| crystal | symmetry | case | functional | remark | result | experiment |
|---|---|---|---|---|---|---|
| tetragonal K4OI2 | I4/mmm, no. 139 | (100) slab, 13.4 Å film | DFT-PBE | - | computed bandgap energy 1.05 eV | - |
| Hf3S2Se2Te2 | - | neutral vacant tellurium site in a sheet, 27-atom cell | RPBE | - | N(E) within ~0.4 eV of EF 0.307 states/eV per atom | - |
| monoclinic FeKTe2 | C2/c, no. 15 | cadmium-for-iron substitution, under +3% of biaxial strain in the (010) plane, 1 in 8 | DFT-HSE06 | doubtful | total magnetic moment per cell 4 μ_B | - |
| hexagonal La2O2S | - | - | DFT-r2SCAN | - | a 4.054 angstrom; lattice parameter c 6.955 angstrom; mass density 5.734 g/cm^3; mean nearest-neighbor separation 2.541 angstrom; minimum nearest-neighbour distance 2.415 angstrom | a = 4.04, c = 6.89 Å (Ce2O2S type), density 5.81 g/cm³ (hexagonal) |
| trigonal Zn2CdS2Se | P3m1, no. 156 | gold-for-zinc substitution (next to 3 S and 1 Se), 1 in 8 | MACE-MPA-0 (machine-learned potential) | - | substitution energy E_sub 1.90 eV | - |
| orthorhombic InS | Pnnm, no. 58 | (010) slab, 5.3 Å film | PBEsol+D3 | doubtful: it includes the strain energy of another functional's geometry | surface formation energy 0.89 J m-2 | - |
| triclinic Ga4In2P2SbAs3 | P1, no. 1 | - | DFT-PBEsol | - | ΔHf -0.25 eV per atom | - |
| trigonal MoZrSe2Te2 | P3m1, no. 156 | bismuth-for-selenium substitution (next to 3 Zr), 1 in 8 | rev-vdW-DF2 | - | N(E) within ~0.4 eV of EF 0.487 states/eV per atom | - |
| In4Ga2Se5S | Cm | sheet, 2 layers | r2SCAN+D4 | - | direction-averaged hole mass mh (harmonic mean) 2.243 m₀ | - |
| cubic AgLi2Ge | Fm-3m, no. 225 | (110) slab, 4.4 Å film | DFT-PBEsol | - | N(E) within ~0.2 eV of EF 0.465 states/eV per atom | - |
| tetragonal Al5AgTa2 | P4/mmm, no. 123 | copper-for-silver substitution, 1 in 4 | DFT-r2SCAN | - | a 3.869 angstrom; lattice parameter c 8.574 angstrom; mean distance between the dopant and its 12 nearest neighbours 2.784 angstrom; lattice volume change on a per-atom basis -1.228 % | - |
| K2NaAlF6 | Fm-3m | neutral F vacancy, 40-atom cell | DFT-r2SCAN | - | mean outward NN displacement Δr around the defect -0.011 angstrom; greatest distance moved by any host atom 0.040 angstrom | - |
| InGaAl4As6 | P2 | neutral As vacancy (next to 2 Al, 1 Ga and 1 In), 24-atom cell | DFT-PBEsol | doubtful | total magnetic moment per cell 0.332 μ_B; maximum local spin moment 0.024 μ_B | - |
| monoclinic Cd4Mg3 | C2/m, no. 12 | - | PET-OMat-S (machine-learned potential) | - | compression modulus 41 GPa | - |
| tetragonal PbSnS2 | P4/mmm, no. 123 | - | PET-OMAD-S (machine-learned potential) | - | mean atomic volume 24.7 Å^3/atom | - |
| B1 MgTe | - | (110) slab, 12.5 Å film | DFT-PBEsol | - | ionisation energy 4.75 eV | - |
| rhombohedral NbTaCN | R3m, no. 160 | - | DFT-PBE | - | ΔHf -0.83 eV per atom | - |
| CsIO3 | R3m | N substituting for O, 1 in 27 | r2SCAN+D4 | - | total magnetic moment per cell 1 μ_B; maximum local spin moment 0.631 μ_B | - |
| MnVBi2 | P-3m1 | (11-20) surface, 6.3 Å film | DFT-PBE | - | surface formation energy 0.86 J m-2 | - |
| GeAs | - | aluminum-for-germanium substitution (site 3 of 3) in a sheet, 16.7% Al | DFT-r2SCAN | - | WF 5.63 eV | - |
| cubic Cu2O | Pn-3m, no. 224 | (111) slab, 9.9 Å film | DFT-HSE06 | - | ionisation energy 5.76 eV | ionisation energy 5.62 eV (cuprite, simple cubic, (111) face, 300 K, photoemission with 6 eV laser light) |
| rhombohedral Zn3Hg2S4Se | R3m, no. 160 | - | DFT-PBEsol | - | c33 124.8 GPa; c44 20.46 GPa; Poisson's ratio νH in the Hill approximation 0.342; polycrystalline longitudinal elastic wave velocity vl 4.025 km/s; transverse wave speed cT in a polycrystalline solid 1.972 km/s; Debye temperature derived from elastic moduli 234.6 K | - |
| CaMoO4 | - | (001) film, about 8 Å thick, with S for the outermost O | DFT-PBE | - | ionisation energy 6.48 eV | - |
| tetragonal PdIrGe | P4/nmm, no. 129 | - | SevenNet-l3i5 (machine-learned potential) | - | lowest optical phonon frequency at Γ (imaginary shown as negative) 54.32 cm^-1 | - |